compound	space group	system	experiment	functional	remark	result
tetragonal AgCuAl2Se4	#121	(100) surface plane, 14.0 Å film	-	PET-OMat-S (machine-learned potential)	-	γ_surf 0.79 J/m²
MoCo2Pt	-	(100)-cut slab, about 7 Å thick, with Ir for the outermost Co	-	hybrid DFT (HSE06)	doubtful	work function Φ 5.16 eV
monoclinic Cs4HCl2Br	#10	point defect Rb_{Cs} (next to 2 Br, 3 Cl and 1 H), 1 in 16	-	DFT (r2SCAN)	-	computed largest gap near EF 3.666 eV; computed E_gap (HOMO-LUMO) 3.666 eV
trigonal Mo2PtC	#164	(10-10) surface plane, 5.0 Å film	-	hybrid DFT (HSE06)	-	computed band-gap energy 0.00 eV
Mg2RhGa	P63/mmc	-	-	hybrid DFT (HSE06)	-	DOS within ~0.4 eV of EF 0.449 states/eV per atom
HfZr2Ti2N5	I4mm	(110) surface, 4.4 Å film	-	SevenNet-l3i5 (machine-learned potential)	-	γ_surf 1.21 J/m²
orthorhombic MgPd3O6	#65	point defect Cu_{Pd} (6-fold site), 1 in 12	-	PBE0	doubtful: the run may have ended in a false, metastable or unconverged electronic or spin state	computed largest gap near EF 0.816 eV; cell spin magnetic moment 0.500 μ_B; maximum local spin moment 0.184 μ_B
monoclinic SrZn2Sn2	#11	(100) surface plane, 9.4 Å film	-	DFT (r2SCAN)	-	γ_surf 0.63 J/m²
Y4Ir2Pd	R-3m	(10-11) surface, 8.2 Å film	-	r2SCAN+D3(BJ)-ATM	-	work function Φ 2.75 eV
monoclinic ScBr2I	#12	freestanding sheet, 2 layers	-	rVV10	-	cleavage energy Ecl 0.26 J/m²
monoclinic tungsten dichloride dioxide (WO2Cl2)	#9	freestanding sheet, 2 layers	-	HSE12s	doubtful	hole effective mass (harmonic mean over directions) 1.862 m_0
CaGeO3 perovskite	Pnma	-	volume = 10.32 Å³/atom (diffraction)	DFT (r2SCAN)	-	average volume per atom 10.4 Å3/atom